PET-OMat-S+D3(BJ) (machine-learned potential) predicts that a two-dimensional (2D) nanosheet of tungsten(IV) sulfide (P63/mmc, #194) (1 layer) has a ΔE_f of -0.86 eV atom⁻¹.
DFT-PBEsol predicts that ZrSnH3 (Cmcm, #63) (remark: doubtful: it includes the strain energy of another functional's geometry) has a ΔE_f of -0.29 eV atom⁻¹.
DFT-r2SCAN predicts that In2GaAlS6 (R3, #146) has a ΔE_f of -0.81 eV atom⁻¹.
DFT-PBE gives BeZnO2 (I-42d) a ΔE_f of -2.03 eV atom⁻¹.
DFT (LDA) gives B2NP (R3m, #160) (remark: doubtful: it includes the strain energy of another functional's geometry) a ΔE_f of -0.43 eV atom⁻¹.
MACE-MPA-0 (machine-learned potential) gives tetragonal barium iron arsenide a ΔE_f of -0.53 eV atom⁻¹.
MACE-MPA-0 (machine-learned potential) predicts that LiAl5O8 (Pmna, #53) has a ΔE_f of -3.09 eV atom⁻¹.
optB88-vdW predicts that ZrPtS2Se2 (Pm, #6) (remark: doubtful: it includes the strain energy of another functional's geometry) has a ΔE_f of -0.94 eV atom⁻¹.
DFT-PBEsol predicts that Cs3RbAs4O8 (Pm, #6) has a ΔE_f of -1.51 eV atom⁻¹.
MACE-MPA-0 (machine-learned potential) gives Ta3Mo5 (Im-3m) a ΔE_f of -0.16 eV atom⁻¹.
DFT-PBEsol gives Cu3AlIn2O6 (C2/m, #12) a ΔE_f of -1.45 eV atom⁻¹.
DFT-PBEsol gives HfZr2Ti3N6 (C2/m, #12) a ΔE_f of -1.92 eV atom⁻¹.
Experiment gives MgGeO3 (phase not stated) a formation enthalpy of -1208.3 kJ/mol, or -2.5046 eV/atom (298 K). SevenNet-l3i5 (machine-learned potential) gives clinopyroxene magnesium metagermanate (C2/c, #15) a ΔE_f of -2.14 eV atom⁻¹.
DFT-PBE predicts that MoTa3O8 (Cm, #8) has a ΔE_f of -2.36 eV atom⁻¹.
DFT-r2SCAN gives Zr3Ta4C7 (C2/m) a ΔE_f of -0.91 eV atom⁻¹.
In experiments on HfO2 (monoclinic, P21/c), the formation enthalpy is -1144.7 kJ/mol (298 K). SevenNet-l3i5+D3(BJ) (machine-learned potential) predicts that HfO2 (Pca21) has a ΔE_f of -3.61 eV atom⁻¹.
When Ti2N (P42/mnm) is measured, the formation enthalpy is -397.4 kJ/mol (handbook value quoted as experimental). DFT-PBE predicts that epsilon-dititanium nitride (P42/mnm, #136) has a ΔE_f of -1.34 eV atom⁻¹.
MACE-MPA-0+D3(BJ) (machine-learned potential) gives In2AlGaTe4 (P3m1) a ΔE_f of -0.29 eV atom⁻¹.
Experiment gives ZrSi2 (orthorhombic, Cmcm) a formation enthalpy of -159.4 kJ/mol (298 K). DFT-PBE predicts that ZrSi2 (Fddd) has a ΔE_f of -0.57 eV atom⁻¹.
MACE-MPA-0 (machine-learned potential) gives Cs5RbAu2Ge8 (Pm, #6) a ΔE_f of -0.28 eV atom⁻¹.
DFT-r2SCAN gives Sb4P3Cl3 (Pm, #6) (remark: doubtful: it includes the strain energy of another functional's geometry) a ΔE_f of -0.18 eV atom⁻¹.
rev-vdW-DF2 gives Ti2SiGe3 (C2) (remark: doubtful: it includes the strain energy of another functional's geometry) a ΔE_f of -0.40 eV atom⁻¹.
DFT-r2SCAN gives Ni2PAs (C2/m, #12) (remark: doubtful: it includes the strain energy of another functional's geometry) a ΔE_f of -0.36 eV atom⁻¹.
DFT-PBEsol gives HfZr2TaO8 (I-42m) a ΔE_f of -3.28 eV atom⁻¹.
DFT-PBEsol predicts that PtNiSi2 (Pmn21, #31) (remark: doubtful: it includes the strain energy of another functional's geometry) has a ΔE_f of -0.64 eV atom⁻¹.
DFT (LDA) predicts that TiRuO3 (R3c, #161) (remark: doubtful: it includes the strain energy of another functional's geometry) has a ΔE_f of -2.39 eV atom⁻¹.
DFT-r2SCAN gives GaAlO3 (R-3, #148) (remark: doubtful: it includes the strain energy of another functional's geometry) a ΔE_f of -2.72 eV atom⁻¹.
DFT-PBE gives Co3Cu3Cd2N2 (P-4m2, #115) a ΔE_f of 0.18 eV atom⁻¹.
DFT-r2SCAN predicts that Pt6GeGa2 (P-6, #174) has a ΔE_f of -0.45 eV atom⁻¹.
PBE+D3(BJ) gives a sheet of SnMoSSe3 (Cm) (1 layer) a ΔE_f of -0.21 eV atom⁻¹.
When SiC (F-43m) is measured, the formation enthalpy is -0.332 eV/atom (3C). DFT-r2SCAN gives 3C-SiC (F-43m) (remark: doubtful: it includes the strain energy of another functional's geometry) a ΔE_f of -0.36 eV atom⁻¹.
DFT-r2SCAN predicts that Si4Ge3C (P3m1, #156) (remark: doubtful: it includes the strain energy of another functional's geometry) has a ΔE_f of 0.29 eV atom⁻¹.